With r²SCAN, we obtain for Heusler AlFe2Mn (remark: not the ground state) a total magnetic moment per atom of 1.58 μ_B/atom. In the lab, it shows a saturation moment per atom of 0.295 μB (spontaneous magnetisation).